Simulation summary

Task: estimate the r²SCAN result for Ag₂InGaTe₄ (silver indium gallium telluride) [I-4].
Answer: calculated VBM–CBM gap 0.66 eV
Measurements on AgGa0.5In0.5Te2 (alloy, I-42d) find a band gap of 1.14 eV (film, optical absorption).

Q: What does r2SCAN+rVV10 give for R3m InSe(0001)/F-43m CdS(111)A?
A: The work of separation W_sep is 0.374 J/m^2, the minimum interfacial distance is 3.03 Å and the interface dipole is -0.391 eV.

Task: estimate the r2SCAN with HSE06 band edges result for an AlLa/HfO₂ gate stack (remark: a learned potential made the glass; doubtful).
Answer: barrier height ΦBp 4.62 eV

Q: What does r2SCAN+rVV10 with HSE06 band edges give for P4/nmm BiOF(001) on Cmcm Ta3N5(110)?
A: The ΔEv (BiOF relative to Ta₃N₅) is -2.21 eV and the ΔEc (BiOF relative to Ta₃N₅) is -0.244 eV.

Q: What does r2SCAN+rVV10 with HSE06 band edges give for the C2/m Ga₂O₃(100)/Fm-3m SrS(100) interface?
A: The ΔEv (Ga₂O₃ relative to SrS) is -2.05 eV and the ΔEc (Ga₂O₃ relative to SrS) is -1.30 eV.

Q: What does r2SCAN+rVV10 give for Fm-3m Ag(100)/P-4m2 InGaAs₂(001) [zincblende (100)], fit 3 (remark: this method failed a lab check: work of separation)?
A: The work of separation W_sep is 1.21 J/m^2.

Q: What does r2SCAN+rVV10 give for P-43m Cu₃VS₄(110)/P4₂/nmc ZrO₂(001), fit 3?
A: The work of separation W_sep is 0.734 J/m^2, the minimum interfacial distance is 1.89 Å and the interface dipole is -0.210 eV.

Q: What does r2SCAN+rVV10 with HSE06 band edges give for the Pbam PbZrO₃(011)/Pmn2₁ Cu₃AsS₄(010) interface?
A: The ΔEv (PbZrO₃ relative to Cu₃AsS₄) is -1.01 eV and the ΔEc (PbZrO₃ relative to Cu₃AsS₄) is 1.55 eV.